[r2SCAN+D4] Pa2CCl2 (#166): D_calc = 8.36 g/cm³, energy above the convex hull of competing phases = -60 meV/atom, Fermi-level density of states = 0.41 per eV per atom
[HSE06] PbTiB2O6 (#148): calculated minimum vertical gap between the valence and conduction bands = 4.16 eV, calculated energy gap including spin-orbit interaction = 3.97 eV, D_calc = 5.40 g/cm³, energy above the convex hull of competing phases = 15 meV/atom
[HSEsol] AlCdSbTe (#160): formation energy per atom = -0.39 eV/atom
[r2SCAN+rVV10] PdTh2Si3 (#69): formation energy per atom = -0.93 eV/atom
[r2SCAN+rVV10] CuHfSi2 (#129): cell volume per atom = 14.9 Å3/atom
[r²SCAN] Ti2YN3 (#71): D_calc = 5.66 g/cm³, energy above the convex hull of competing phases = 177 meV/atom, crystal binding energy relative to isolated atoms = 6.41 eV/atom, Fermi-level density of states = 0.41 per eV per atom
[r2SCAN+rVV10] SnCdTl2Te4 (#121): cell volume per atom = 32.8 Å3/atom [experimental value: volume = 32.02 Å³/atom (175 K, diffraction)]
[r2SCAN+rVV10] ScLa2Si2(2 1 0) (#127): surface energy σ = 1.36 J/m2
[r²SCAN] PdNi3Si4 (#11): cell volume per atom = 12.7 Å3/atom
[r2SCAN+rVV10] Cd4TeSe2S (#121), neutral vacancy on the Cd sublattice (VCd): M_tot(with vacancy) − M_tot(pristine) = 0.00 Bohr magnetons
[r²SCAN] Ti3GeO8 (C222): cell volume per atom = 11.2 Å3/atom
[r²SCAN] Zr4ScN(1 0 0) (#15), slab: large: adsorption energy of OH calculated with the r²SCAN functional = -2.98 eV